Within r²SCAN, KScS2 in P-3m1, No. 164 is found to have a hole mass (harmonic mean over directions) of 0.521 m_e.
As measured, unstrained HfSe2 (CdI2-type layered hexagonal, P-3m1) has a band gap of 1.22 eV (single crystal, 300 K, optical absorption). 1T-HfSe2 (-0.75% biaxial strain in the (0001) plane) was studied in M08-SO, where its calculated band gap equals 3.25 eV.
In the lab, YLa (phase not stated) shows a band gap of 0 eV (a metal, no gap). Within MN15-L, YLa in P-6m2, No. 187 is found to have a calculated band gap of 0.00 eV.
Within PET-OMat-S (machine-learned potential), AuSb in P21/m is found to have a lowest optical phonon at the zone centre (negative if imaginary) of 27.80 cm⁻¹.
Within MACE-MPA-0 (machine-learned potential), MgZn4S2Se3 in R3m is found to have a volume of 23.0 Å³/atom.
SrIr3B2 in P6/mmm, No. 191 was studied in r²SCAN, where its volume equals 13.7 Å³/atom.
LaOs2Si2 in I4/mmm, No. 139 was studied in WC, where its volume equals 17.6 Å³/atom.
WPdPt in Cmcm, No. 63 (+2.4% biaxial strain in the (100) plane) was studied in revTPSS, where its density of states within about 0.2 eV of the Fermi level equals 0.641 states/eV per atom.
BaSr2SnC in P4/mmm, No. 123 was studied in LDA, where its density of states within about 0.2 eV of the Fermi level equals 1.106 states/eV per atom.
Measurements on YInO3 (hexagonal, P63cm) find a static permittivity of 10 (298 K, impedance analysis). YInO3 in Cm was studied in PBEsol, where its static permittivity equals 22.3.
Within r²SCAN, ordered Rb0.5Cs0.5ScSe2 in P-6m2, No. 187 is found to have a lattice constant a of 4.029 Å, a lattice constant c of 16.15 Å, a density of 4.565 g/cm³ and a mean distance to the nearest neighbour of 2.930 Å.
Within LDA, ordered BaTa0.5Nb0.5O3 in Fm-3m, No. 225 is found to have a volume of 13.2 Å³/atom.
In the lab, ReO3 (Pm-3m) at ambient pressure shows a plasma energy of 5.5 eV. Within SOGGA, cubic ReO3 (at 12 GPa) is found to have a density of states within about 0.2 eV of the Fermi level of 0.203 states/eV per atom, a mean Fermi velocity of 9.254 10⁵ m/s, a Drude plasma energy (mean over directions) of 5.990 eV and a resistivity times mean free path, ρλ (mean over directions) of 12.67 10⁻¹⁶ Ω m².
Within rVV10, ordered AlSb0.6As0.4 in Cm, No. 8 (+1.5% biaxial strain in the (001) plane) is found to have a calculated band gap of 1.05 eV.
ZnNi2V2O8 in Cmce was studied in N12, where its net moment equals 0.31 μB/atom.
Within MACE-MPA-0 (machine-learned potential), CoNi3Si8 in Pm-3m (-0.75% uniaxial strain along [110]) is found to have an energy relative to the unstrained cell of 0.399 meV/atom and a uniaxial stress, positive in tension of -1.287 GPa.
Within r²SCAN, In2SSe2 in Cm, No. 8 (remark: without LO-TO splitting) is found to have a top optical phonon of 294 cm-1.
Within r²SCAN, In2HfBr6 in C2/m, No. 12 is found to have a hole mass (harmonic mean over directions) of 1.459 m_e.
Within r²SCAN0, RbFeTe2 in C2/c, No. 15 is found to have a calculated band gap of 2.35 eV.
Within HSE06, Na2CaHfTe4 in P2/m (at 6 GPa) (remark: without LO-TO splitting) is found to have a top optical phonon of 245 cm-1.
Within vdW-DF3-opt2, Mg4HgZnO6 in P-3m1 is found to have a hole mass (harmonic mean over directions) of 1.192 m_e.
CsSnSbBr6 in P312, No. 149 was studied in WC, where its calculated band gap equals 2.42 eV.
Within PBEsol, TlHCl2 in R-3m, No. 166 is found to have a bulk modulus of 15 GPa.
ordered ZrNbSn0.5Ge0.5 in Cmcm, No. 63 was studied in r²SCAN (remark: doubtful: the cell and its end members may not have kept one structure), where its energy of mixing from ZrNbSn and ZrNbGe in the I4/mmm structure equals 35.65 meV/atom.
Ta4AlW5 in P4/mmm, No. 123 (-1% biaxial strain in the (001) plane) was studied in r²SCAN, where its volume equals 16.4 Å³/atom.
Ni3In in P63/mmc (-0.8% uniaxial strain along [1-100]) was studied in rev-vdW-DF2, where its density of states within about 0.2 eV of the Fermi level equals 1.120 states/eV per atom, its spin polarisation near the Fermi level equals -40.04 % and its largest spin moment on one atom equals 0.187 μB.
Within PET-MAD-S 1.6 (machine-learned potential), In2AgZn in P4mm, No. 99 (remark: doubtful: the cell is unstable against strain in DFT) is found to have an elastic constant C11 of 59.68 GPa, an elastic constant C12 of 51.74 GPa, an elastic constant C13 of 42.02 GPa, an elastic constant C33 of 67.48 GPa and an elastic constant C44 of -16.96 GPa.
HfGe2 in Cmcm, No. 63 (-3% biaxial strain in the (010) plane) was studied in r²SCAN, where its lowest optical phonon at the zone centre (negative if imaginary) equals 80.32 cm⁻¹.
TiNi2 in Fd-3m, No. 227 (+1.6% uniaxial strain along [001]) was studied in SCAN+rVV10, where its density of states within about 0.2 eV of the Fermi level equals 1.087 states/eV per atom, its energy relative to the unstrained cell equals 2.162 meV/atom and its uniaxial stress, positive in tension equals 3.926 GPa.
Within PBEsol, SnSe2 in I-42d, No. 122 (-3% uniaxial strain along [110]) (remark: doubtful: it relaxed to a cell whose proportions differ from the given one's by over 8%) is found to have an energy relative to the unstrained cell of 1.143 meV/atom and a uniaxial stress, positive in tension of -0.461 GPa.
Within GFN1-xTB (tight binding), SbGeSi6 in R3, No. 146 is found to have a volume of 20.9 Å³/atom.
Within r²SCAN, Na2Li2SnO4 in C2/m, No. 12 (+1.5% uniaxial strain along [100]) is found to have a static permittivity of 7.2.